Computed values

TeO3 [R-3c] by MS-B86bl -> calculated max. energy gap near EF 1.738 eV, calculated energy gap between occupied and unoccupied states 1.738 eV; vs experiment: optical gap = 3.1 eV (at an unstated temperature, by diffuse reflectance)
tantala [Cmmm] by hybrid DFT (HSE06) -> calculated max. energy gap near EF 3.663 eV, calculated energy gap between occupied and unoccupied states 3.663 eV; vs experiment: Ta2O5 (phase not stated): band gap = 4.2 eV (300 K)
BaTiO3 [C2221], Na substituting for Ba (site 2 of 2), 1 in 6 by hybrid DFT (HSE06) (remark: doubtful) -> calculated max. energy gap near EF 1.833 eV; vs experiment: BaTiO3 (P4mm): band gap = 3.3 eV (n-type)
SnIn₂ZnO₆ [R3], neutral interstitial tin (Snᵢ), 40 atoms per supercell by HISS -> calculated max. energy gap near EF 1.826 eV, calculated energy gap between occupied and unoccupied states 1.494 eV